DFT results

zinc arsenide (Zn3As2) [Pn-3m, No. 224] / PBEsol / V/N: 20 Å³/atom; vs observed: volume = 19.61 Å³/atom (diffraction)
half-Heusler MgAuSn [F-43m] / PET-OMat-S (machine-learned potential) / polycrystalline longitudinal sound velocity: 3.052 km/s / polycrystalline transverse sound velocity: 1.111 km/s / θ_D from the mean sound velocity: 131.9 K
cesium lithium tungstate (CsLiWO4) [I-4, No. 82] / LDA / formation energy: -2.5 eV per atom
MoNbO8Ti2 [C2/m, No. 12], (010) plane strained biaxially by -2% / PBEsol / V/N: 11 Å³/atom
BiNa2O6V [R3, No. 146] / PBEsol / formation energy: -1.6 eV per atom
MgZnAsCl, sheet, +0.5% biaxial strain in its plane / PBEsol+D3(BJ) (remark: doubtful) / CBM depth below vacuum: 4.3 eV
MnP2V [Pmn2_1, No. 31] / AM05 / V/N: 12 Å³/atom
BaO3Sn2 [P4/nmm, No. 129] / LDA / DOS within ~0.4 eV of E_F: 0.192 states/eV per atom
PtSe4Zr, freestanding sheet / HSE06 / calculated VBM–CBM gap: 0.7 eV
AlAs2Ga [P-4m2, No. 115], (001) plane strained biaxially by -1.6% / PBEsol (remark: without LO-TO splitting) / top zone-centre optical mode: 396 1/cm
Mo3W [P2/m, No. 10], -2.4% [001] uniaxial strain / PBEsol (remark: doubtful) / strain energy per atom: 10.77 meV per atom
copper silver selenide (AgCuSe) [Cmcm, No. 63] / PBEsol / V/N: 19 Å³/atom; vs observed: AgCuSe (Pmmn): volume = 17.57 Å³/atom (diffraction)
AlGa3 [I4/mmm, No. 139], under an applied pressure of 8 GPa / PBE / min. optical phonon freq. at Γ (imag. as negative): 103.3 1/cm
calcium fluoride (CaF2) [Pmc2_1, No. 26] / PBE / calculated E_g (direct): 6.652 eV; vs observed: CaF2 (Fm-3m): smallest direct gap = 12.1 eV (far-UV reflectance)
S3SeZn4 [P3m1, No. 156] / Stillinger-Weber (force field) / B_0: 84 GPa
F7Fe2Sr [C2, No. 5] / PBE+U / net spin moment: 0.0 μB per atom
GaInO5Zn2 [P6_3/mmc, No. 194], (0001) plane strained biaxially by +3% / PBEsol / calculated VBM–CBM gap: 1.1 eV; vs observed: unstrained GaInO5Zn2 (P63/mmc): band gap = 3.16 eV (powder, diffuse reflectance)
RuRhPtNi [Pmmm] / PBEsol / V/N: 13 Å³/atom
HfN5Zr4 [I4/m, No. 87], -1.5% [001] uniaxial strain / LDA / DOS within ~0.2 eV of E_F: 0.301 states/eV per atom / strain energy per atom: 5.384 meV per atom / σ (uniaxial, tension positive): -10.13 GPa
GeTi [F-43m, No. 216] / LAK / V/N: 26 Å³/atom
BaSr2Sn3O9 [P4/mmm] / PBEsol / CBM effective mass: 0.19 m_0
Mn2NiSe4 [Fd-3m, No. 227], +0.75% [001] uniaxial strain / PBE (remark: doubtful) / net spin moment: 0.8 μB per atom
Al6NbW [P4/mmm, No. 123], under an applied pressure of 16 GPa / optB86b-vdW / DOS within ~0.2 eV of E_F: 0.408 states/eV per atom
CHfNV [P4/mmm, No. 123] / revPBE (remark: doubtful) / maximum site-projected spin moment: 0.214 μB